Q: What does PBEsol give for ilmenite-type MgGeO3 (space group R-3)?
A: The calculated minimum direct band gap is 4.069 eV.
In the lab, MgGeO3 (Pbca) shows an optical gap of 5.68 eV (polycrystal, 295 K, diffuse reflectance).

Task: estimate the MACE-MPA-0 (machine-learned potential) result for hexagonal HgPb₅Te₆ (space group P6̄m2).
Answer: ΔEf -0.29 eV/atom